radium yttrium protactinium oxide (Ra2YPaO6) (R-3)
functional: DFT (r2SCAN)
computed minimum direct band gap: 3.90 eV

ScUO4 (P2/c)
functional: hybrid DFT (HSE06)
computed minimum direct band gap: 3.48 eV

barium lanthanum platinum oxide (BaLa2PtO5) (P4/mbm)
functional: DFT (r2SCAN)
computed minimum direct band gap: 3.04 eV

Sr4SbI5 (Cmmm)
functional: hybrid DFT (HSE06)
computed minimum direct band gap: 2.19 eV

β-MnS
functional: hybrid DFT (HSE06)
computed minimum direct band gap: 3.51 eV
D_calc: 3.26 g/cc
measured: density = 3.3 g/cm³ (β)

PbSbO2Br (Cmcm)
functional: r2SCANh
computed minimum direct band gap: 2.93 eV
D_calc: 7.31 g/cc
decomposition energy ΔE_d (compound minus competing phases): -42 meV atom⁻¹
measured: PbSbO2Br (alloy, I4/mmm): band gap = 2.67 eV (UV/Vis diffuse reflectance)

radium lutetium bismuth oxide (Ra2LuBiO6) (Fm-3m)
functional: hybrid DFT (HSE06)
computed minimum direct band gap: 3.22 eV

calcium lutetium scandium oxide (CaLuScO4) (Cmc2_1)
functional: DFT (PBEsol)
computed minimum direct band gap: 2.97 eV

sodium copper sulfide (NaCu3S2) (P-3m1)
functional: hybrid DFT (HSE06)
computed minimum direct band gap: 2.41 eV
D_calc: 3.47 g/cc

cesium lithium fluoride (Cs3Li2F5) (I2_13)
functional: hybrid DFT (HSE06)
computed minimum direct band gap: 7.80 eV

potassium zinc phosphide (K4ZnP2) (R-3m)
functional: hybrid DFT (HSE06)
computed minimum direct band gap: 1.70 eV

P4S6Br2 (P1)
functional: r2SCAN+rVV10
computed minimum direct band gap: 2.33 eV